CoTa2O6 (P42/mnm): theory against experiment

### Band gap
| source | value | notes |
|---|---|---|
| GW (G0W0 from r2SCAN) | 3.09 eV | calculated |
| DFT (r2SCAN) | 1.71 eV | calculated |
| DFT (PBEsol) | 0.17 eV | calculated |
| r2SCAN+D3 | 1.74 eV | calculated |
| r2SCAN+D4 | 1.70 eV | calculated |
| DFT (PBE) | 0.61 eV | calculated |
| DFT-LDA | 0.00 eV | calculated |
| hybrid DFT (HSE06) | 3.88 eV | calculated |
| r2SCAN, corrected for spin-orbit coupling | 1.69 eV | calculated |
| r2SCAN+U, corrected for spin-orbit coupling | 3.13 eV | calculated |
| r2SCAN+rVV10, corrected for spin-orbit coupling | 1.67 eV | calculated |
| r2SCAN0 | 5.08 eV | calculated |
| PBE0 | 4.71 eV | calculated |
| BLYP | 0.67 eV | calculated |
| expt. | 3.22 eV | optical gap, taking the gap as direct, at an unstated temperature, by diffuse reflectance, on a powder |

### Lattice constant c
| source | value | notes |
|---|---|---|
| revPBE | 9.171 Å | calculated |
| HSEsol | 9.074 Å | calculated |
| DFT (PBEsol) | 9.003 Å | calculated |
| BLYP | 9.238 Å | calculated |
| hybrid DFT (HSE06) | 9.144 Å | calculated |
| DFT (r2SCAN) | 9.136 Å | calculated |
| r2SCAN+U | 9.162 Å | calculated |
| B3LYP | 9.223 Å | calculated |
| DFT (PBE) | 9.121 Å | calculated |
| r2SCAN+rVV10 | 9.103 Å | calculated |
| PBE0 | 9.147 Å | calculated |
| r2SCAN0 | 9.134 Å | calculated |
| PBE+U | 9.199 Å | calculated |
| DFT-LDA | 8.881 Å | calculated |
| expt. | 9.16 Å | trirutile |

### Néel temperature
| source | value | notes |
|---|---|---|
| r2SCAN+U | 0.82 K | calculated |
| expt. | 6.6 K | - |